Calculated properties

With r2SCAN, we obtain for Cs1 H1 O1 [Cmc2₁] (under biaxial strain of -3% in the (001) plane) (remark: without LO-TO splitting) a highest zone-center phonon of 3615 cm⁻¹. With PBEsol, we obtain for Al10 Mo1 Nb1 [P312] (remark: without LO-TO splitting) a highest zone-center phonon of 394 cm⁻¹. With PBEsol, we obtain for Al3 B2 N5 [R3m] (remark: without LO-TO splitting) a highest zone-center phonon of 1168 cm⁻¹. Calculations on Cd4 Mo1 [Im-3m] with MACE-MPA-0 (machine-learned potential) (remark: without LO-TO splitting) yield a highest zone-center phonon of 223 cm⁻¹. Calculations on chalcopyrite copper gallium diselenide (under biaxial strain of +2.25% in the (110) plane) with PET-OMat-S+D3(BJ) (machine-learned potential) (remark: without LO-TO splitting) yield a highest zone-center phonon of 236 cm⁻¹. Experimentally, unstrained CuGaSe2 (chalcopyrite, I-42d) has a highest zone-centre phonon of 273 cm⁻¹ (single crystal, E mode, Raman). With PBEsol, we obtain for CsCl-type cobalt aluminide (+2.4% [110]/[001] shear strain) (remark: without LO-TO splitting) a highest zone-center phonon of 358 cm⁻¹. With r2SCAN, we obtain for Ag2 Br4 Pb1 [C2/m] (+1.5% (010) biaxial strain, out-of-plane dimension fixed) (remark: doubtful: it relaxed to a cell whose proportions differ from the given one's by over 8%; without LO-TO splitting) a highest zone-center phonon of 149 cm⁻¹. With PET-OMat-S (machine-learned potential), we obtain for Y4AsP2Se [P2/m] (remark: without LO-TO splitting) a highest zone-center phonon of 294 cm⁻¹. Calculations on Ag1 Au1 Zr10 [C2/m] with r2SCAN (remark: without LO-TO splitting) yield a highest zone-center phonon of 194 cm⁻¹. With PBEsol, we obtain for Hg1 Pb1 S3 Te2 Zn3 [Cm] (remark: without LO-TO splitting) a highest zone-center phonon of 320 cm⁻¹. With r2SCAN, we obtain for C3 N1 Sc1 Sn3 [Pm] (remark: without LO-TO splitting) a highest zone-center phonon of 652 cm⁻¹. With PBEsol, we obtain for Ag3 Li1 [Pm-3m] (remark: without LO-TO splitting) a highest zone-center phonon of 310 cm⁻¹. Calculations on Pd1 Pt3 Te4 [C2/m] with r2SCAN (remark: without LO-TO splitting) yield a highest zone-center phonon of 160 cm⁻¹. With r2SCAN, we obtain for Bi2 Ir1 Li1 O6 [R3] (under biaxial strain of -1.2% in the (11-20) plane) (remark: without LO-TO splitting) a highest zone-center phonon of 634 cm⁻¹. With MACE-MPA-0 (machine-learned potential), we obtain for rutile germanium dioxide (+3.6% [001]/[100] shear strain) (remark: without LO-TO splitting) a highest zone-center phonon of 777 cm⁻¹. In the lab, unstrained GeO2 (rutile-type, P42/mnm) shows a highest zone-centre phonon of 873 cm⁻¹ (300 K, micro-Raman spectroscopy). With HSE06, we obtain for Ag1 Ba6 Pt1 [Amm2] (remark: without LO-TO splitting) a highest zone-center phonon of 92 cm⁻¹. Calculations on Al1 As2 B3 P2 [P3m1] with PBEsol (remark: without LO-TO splitting) yield a highest zone-center phonon of 729 cm⁻¹. With MACE-MPA-0 (machine-learned potential), we obtain for Hf4 Pd1 Pt1 [P4/mmm] (remark: without LO-TO splitting) a highest zone-center phonon of 168 cm⁻¹. With HISS, we obtain for hexagonal palladium monotelluride (-1.5% uniaxial strain parallel to [0001]) (remark: without LO-TO splitting) a highest zone-center phonon of 198 cm⁻¹. Calculations on silver tetrachloroaurate [C2/c] (under biaxial strain of -2% in the (001) plane) with r2SCAN+D3(BJ) (remark: without LO-TO splitting) yield a highest zone-center phonon of 352 cm⁻¹. With GFN1-xTB (tight binding), we obtain for C1 Ti3 [R-3c] (remark: without LO-TO splitting) a highest zone-center phonon of 466 cm⁻¹. With PBEsol, we obtain for Be2 S1 Se1 [P-4m2] (under biaxial strain of -1% in the (100) plane) (remark: without LO-TO splitting) a highest zone-center phonon of 641 cm⁻¹. With HSE06+D3, we obtain for thiophosphoryl fluoride [Pmn2₁] (at a pressure of 1 GPa) (remark: without LO-TO splitting) a highest zone-center phonon of 962 cm⁻¹. Calculations on Hf4TaW3Si4 [I-42m] (-2.25% biaxial strain in the (001) plane) with r2SCAN (remark: without LO-TO splitting) yield a highest zone-center phonon of 392 cm⁻¹. With MACE-MPA-0+D3(BJ) (machine-learned potential), we obtain for Cd3ZnS3Te [Pm] (-1% biaxial strain in the (010) plane) (remark: without LO-TO splitting) a highest zone-center phonon of 287 cm⁻¹. Calculations on Ag1 Hf2 Ni1 [Amm2] with SevenNet-0 (machine-learned potential) (remark: without LO-TO splitting) yield a highest zone-center phonon of 178 cm⁻¹. Calculations on Ca1 Mg1 Se2 [R3m] with PET-OMat-S (machine-learned potential) (remark: without LO-TO splitting) yield a highest zone-center phonon of 279 cm⁻¹. With r2SCAN, we obtain for Cr5 Mo3 [P4/mmm] (remark: without LO-TO splitting) a highest zone-center phonon of 322 cm⁻¹. With r2SCAN, we obtain for Hg3 S1 Te3 Zn1 [R3m] (remark: without LO-TO splitting) a highest zone-center phonon of 246 cm⁻¹. Calculations on Ca1 Cu1 La1 [Cmcm] with HSE12 (remark: without LO-TO splitting) yield a highest zone-center phonon of 159 cm⁻¹. With CHGNet 0.3.0 (machine-learned potential), we obtain for stannite Cu2CdSnSe4 [I-42m] (-2.4% biaxial strain in the (100) plane) (remark: without LO-TO splitting) a highest zone-center phonon of 163 cm⁻¹. Calculations on Ni4 S3 Te1 [Pm] (in the Be₄TeS₃ lattice) with rVV10 (remark: without LO-TO splitting) yield a highest zone-center phonon of 340 cm⁻¹.